Calculated properties

When Cs₃TlW₂S₈ (Pc, #7) is calculated with HSE06+D3, the calculated minimum direct band gap is 2.91 eV, the calculated E_gap with SO coupling is 2.85 eV, the density ρ is 4.76 g/cm^3 and the decomposition energy (negative if stable) is 39 meV per atom.
When Gd2MoO6 (I41/acd) is calculated with HSE, the calculated minimum direct band gap is 3.87 eV. Experimentally, Gd2MoO6 (C2/c) has a band gap of 3.28 eV (powder, absorption edge from reflection spectrum).
We ran HSE on BeSiO₃ (Ibam, #72) and found that its calculated minimum direct band gap is 7.73 eV.
When Sr3CaHfO6 (R-3c) is calculated with r²SCAN, the calculated minimum direct band gap is 4.53 eV.
When Zr₂SnO₅ (P2₁, #4) is calculated with HSE, the calculated minimum direct band gap is 2.83 eV.
We ran HSE on Ta₃TeBr₇ (P3m1, #156) and found that its calculated minimum direct band gap is 1.44 eV and its calculated E_gap with SO coupling is 1.44 eV.
We ran HSE on Be₃TeSe₂ (Cmc2₁, #36) and found that its calculated minimum direct band gap is 3.61 eV.
When AlMo(PO4)3 (R-3) is calculated with HSE, the calculated minimum direct band gap is 2.89 eV.
We ran HSE on ScInS₃ (Pnma, #62) and found that its calculated minimum direct band gap is 3.39 eV and its calculated E_gap with SO coupling is 3.18 eV.
When Cs₃AuI₂ (P3̄m1, #164) is calculated with HSE, the calculated minimum direct band gap is 3.79 eV.
When MgAlBO₄ (P1, #1) is calculated with HSE, the calculated minimum direct band gap is 7.62 eV.
We ran HSE on BeAl₂Ge₂O₈ (I4₁/acd, #142) and found that its calculated minimum direct band gap is 5.66 eV.